Computed values

Task: estimate the RPBE result for β-pyrochlore CsOs2O6.
Answer: cell volume per atom 15.3 Å³ per atom

Q: What does revPBE give for C15 ZrCo2 (space group Fd-3m)?
A: The cell volume per atom is 14.0 Å³ per atom.
Experimentally, it has a volume of 13.89 Å³/atom (diffraction).